Calculated properties

NbPtSi (Pnma, no. 62)
functional: r²SCAN
mean atomic volume: 15.2 Å³/atom
observed: volume = 15.00 Å³/atom (diffraction)